compound, space group, system, theory, volume [Å³ per atom], experimental value
ordered Ge0.25Si0.75, "P3m1, No. 156", -3% biaxial strain in the (0001) plane, GFN1-xTB (tight binding), 21.6, -
NbTiB, "P3m1, No. 156", -, r²SCAN, 14.5, -
Li2CuSb, P63/mmc, -, optB88-vdW, 18.7, -
silicon carbide, "P3m1, No. 156", +1.5% biaxial strain in the (0001) plane, PBE, 11.2, unstrained SiC (R3m): volume 10.33 Å³/atom (diffraction)
cubic potassium bismuthide, -, -, SevenNet-0 (machine-learned potential), 41.8, K3Bi (P63/mmc): volume 45.17 Å³/atom (diffraction)
A15 IrV3, -, -, LDA, 12.9, volume 13.70 Å³/atom (diffraction)
ordered ZnS0.5Se0.5, "P3m1, No. 156", -, PBEsol, 20.7, -
AlB2-type HfB2, P6/mmm, -, PET-OMat-S (machine-learned potential), 10.0, volume 9.90 Å³/atom (diffraction)
potassium telluride, "Fm-3m, No. 225", -, PBEsol, 44.3, volume 45.15 Å³/atom (diffraction)
InGaNAs, P3m1, -, PBEsol, 18.6, -
In2NP, "P-4m2, No. 115", -, r²SCAN, 20.2, -
PtS, P42/mmc, -4.5% biaxial strain in the (001) plane, PET-OMat-S (machine-learned potential), 18.0, unstrained PtS (P42/mmc): volume 18.36 Å³/atom (diffraction)